With derived from AMSET without the carriers' screening of phonons (r²SCAN's bands fitted to HSE06's, with spin-orbit coupling), and from the phonons' Boltzmann equation (r²SCAN), we obtain for LiAlTe2 in I-42d a peak figure of merit with electrons at 600 K for the lattice scaled from 300 K of 0.239.
With DFT-r2SCAN, we obtain for tetragonal Fe5GeB2 (103) in #140 a surface energy of 2.1 J/m2.
Calculations on tetragonal Mg2Cd3TeS4 in #119 with DFT-r2SCAN yield a magnetic moment of 0.0 μB/atom.
Calculations on tetragonal AgAlTe2 in #122 with an optimally tuned hybrid with spin-orbit coupling yield a theoretical band gap of 2.3 eV. Experiment gives it a band gap of 2.27 eV.
With r²SCAN+rVV10, we obtain for monoclinic GaSbS4 in #10 a lattice thermal conductivity along a at 300 K by the Boltzmann equation in r2SCAN of 7.09 W/(m K), a lattice thermal conductivity along b at 300 K by the Boltzmann equation in r2SCAN of 8.41 W/(m K), a lattice thermal conductivity along c at 300 K by the Boltzmann equation in r2SCAN of 1.92 W/(m K), a free path beyond which half of the heat is carried at 300 K by the Boltzmann equation in r2SCAN of 39.0 nm, a mean lattice thermal conductivity with one isotope of each element at 300 K by the Boltzmann equation in r2SCAN of 5.83 W/(m K) and a share of the heat-carrying phonons' scattering that is by four-phonon collisions at 300 K by the Boltzmann equation in r2SCAN of 5.3 %.
Calculations on LiSrSb in Pnma with derived from AMSET without the carriers' screening of phonons (r²SCAN's bands fitted to HSE06's, with spin-orbit coupling), and from the phonons' Boltzmann equation (r²SCAN) yield a peak figure of merit with holes at 900 K for the lattice scaled from 300 K of 0.49.
Calculations on monoclinic GaAl7N8 in #8 with DFT-r2SCAN yield a shear modulus of 130 GPa and a Young's modulus of 323 GPa.
With DFT-HSE06, we obtain for orthorhombic K2SiAs2 in #72 a theoretical band gap of 1.7 eV.
Calculations on perite PbBiO2Cl with DFT-HSE06 yield a theoretical band gap of 3.1 eV. When PbBiO2Cl (Cmcm) is measured, the optical gap is 2.45 eV (at an unstated temperature, by diffuse reflectance, on a powder).
With DFT-PBEsol, we obtain for orthorhombic Cr2B a volume of 9 Å³/atom. When Cr2B (I4/mcm) is measured, the volume is 9.67 Å³/atom (diffraction).
Calculations on tetragonal Mg3HgTe4 in #121 with DFT-r2SCAN yield a density of 4.76 g/cm³, an energy above competing phases of 10 meV/atom and a cohesive energy of 2.67 eV/atom.
With Boltzmann equation in PET-MAD, on a structure that the potential relaxed and DFT didn't, we obtain for monoclinic Ag2Ga2SeS3 in #5 (temperature: 300) a share of the lattice thermal conductivity that is tunnelling between modes at 300 K by the Boltzmann equation in a learned potential of 19.55 %, a share of the heat-carrying phonons' scattering that is by four-phonon collisions at 300 K by the Boltzmann equation in a learned potential of 25.6 %, a free path beyond which half of the heat is carried at 300 K by the Boltzmann equation in a learned potential of 4.8 nm, a lattice thermal conductivity along a at 300 K by the Boltzmann equation in a learned potential of 0.69 W/(m K), a lattice thermal conductivity along b at 300 K by the Boltzmann equation in a learned potential of 0.58 W/(m K) and a lattice thermal conductivity along c at 300 K by the Boltzmann equation in a learned potential of 0.67 W/(m K).
With the Bethe-Salpeter equation for an X-ray absorption spectrum (on r²SCAN's bands), we obtain for orthorhombic Sc3BO6 in #36 (remark: at one of O's 4 sites) a cross-section at the first peak of the O K edge by the Bethe-Salpeter equation of 1.12 Mb.
With DFT-r2SCAN, we obtain for triclinic Cu2ZnSiTe3S in #1 a shear modulus of 30 GPa and a Young's modulus of 77 GPa.
With MPB, on r²SCAN with the gap of HSE06, we obtain for monoclinic Ba2La2O5 in #14 a shortest wavelength at which a waveguide's dispersion is anomalous of 598 nm.
With r²SCAN, with independent particles, we obtain for tetragonal CaMg8Cu4 in #139 a film's extinction coefficient k at 193 nm of 1.53 and a film's refractive index n at 193 nm of 0.47.